{"compound": "PdSe2", "space_group": "Pa-3", "system": "+5.4% shear strain between [110] and [001]", "lab value": "unstrained PdSe2 (layered pentagonal, Pbca): band gap = 0.5 eV (optical transmission and reflection)", "method": "DFT-r2SCAN", "theoretical VBM–CBM gap [eV]": 0.00}
{"compound": "C2CuN2Se2", "space_group": "#12", "system": "under 0.5 GPa", "method": "HSE06+D3(BJ)", "remark": "doubtful", "theoretical VBM–CBM gap [eV]": 0.22}
{"compound": "ordered BaSe0.8Te0.2", "space_group": "#87", "method": "DFT-HSE06", "theoretical VBM–CBM gap [eV]": 2.69}
{"compound": "K2OsO2F4", "space_group": "#12", "method": "DFT-HSE06", "theoretical VBM–CBM gap [eV]": 3.22}
{"compound": "Ga3Al5N7Sb", "space_group": "#156", "method": "AM05", "theoretical VBM–CBM gap [eV]": 0.00}
{"compound": "PbCaFeN2", "space_group": "#12", "method": "DFT-PBEsol", "theoretical VBM–CBM gap [eV]": 0.00}
{"compound": "CdI2-type nickel dioxide", "system": "+3% uniaxial deformation along [0001]", "method": "HSE06+D3", "theoretical VBM–CBM gap [eV]": 2.76}
{"compound": "Mo3S3SeTe2", "space_group": "#8", "method": "HSE06+D3(BJ)", "theoretical VBM–CBM gap [eV]": 1.18}
{"compound": "Cd3SnSeTe3", "space_group": "#160", "system": "lattice fixed to that of Pb3SnSeTe3", "method": "DFT-PBEsol", "remark": "doubtful: a control may not isolate what it is meant to, or may not be quite as described", "theoretical VBM–CBM gap [eV]": 0.00}
{"compound": "SrCuCrS3", "space_group": "#11", "system": "parallel spins", "method": "vdW-DF2", "theoretical VBM–CBM gap [eV]": 0.27}
{"compound": "KSbI4", "space_group": "C2/m", "system": "+1.5% biaxial strain in the (100) plane", "method": "HSE06+D3", "theoretical VBM–CBM gap [eV]": 1.97}
{"compound": "SrCa2Cr3Ni3P6", "space_group": "F222", "system": "at 6 GPa", "method": "DFT (LDA)", "theoretical VBM–CBM gap [eV]": 0.00}
{"compound": "Ga5Al3P5As3", "space_group": "Pm", "method": "DFT-PBEsol", "theoretical VBM–CBM gap [eV]": 0.41}
{"compound": "CoPdZrSi2", "space_group": "#22", "system": "ordered I-4m2 structure", "method": "GAM", "theoretical VBM–CBM gap [eV]": 0.00}
{"compound": "Ti4TaAl5", "space_group": "#123", "method": "DFT-PBEsol", "theoretical VBM–CBM gap [eV]": 0.00}
{"compound": "Ge2H8N2", "space_group": "#14", "method": "HSE06+D3", "theoretical VBM–CBM gap [eV]": 4.17}
{"compound": "antimony trioxide", "space_group": "#11", "system": "under 4 GPa", "lab value": "Sb2O3 (senarmontite, Fd-3m) at ambient pressure: band gap = 4.2 eV", "method": "HSE06+D3(BJ)", "theoretical VBM–CBM gap [eV]": 3.38}
{"compound": "ZrSnPt3Se10", "space_group": "#156", "method": "r²SCAN+rVV10+SOC", "theoretical VBM–CBM gap [eV]": 0.00}
{"compound": "RbKHgSb", "space_group": "F-43m", "method": "DFT-r2SCAN", "theoretical VBM–CBM gap [eV]": 0.00}
{"compound": "Sr2Bi2O7", "space_group": "C2/m", "method": "WC", "theoretical VBM–CBM gap [eV]": 1.21}
{"compound": "Zn4HgS2Te3", "space_group": "Cm", "method": "DFT-r2SCAN", "theoretical VBM–CBM gap [eV]": 1.05}
{"compound": "GdIn4", "space_group": "#11", "method": "DFT-HSE06", "theoretical VBM–CBM gap [eV]": 0.00}
{"compound": "MnCuNi2Al4", "space_group": "#123", "method": "HISS", "theoretical VBM–CBM gap [eV]": 0.00}
{"compound": "NaAlTe2", "space_group": "#122", "method": "PBEsol+D3(BJ)", "remark": "doubtful: it relaxed to a cell whose proportions differ from the given one's by over 8%", "theoretical VBM–CBM gap [eV]": 2.06}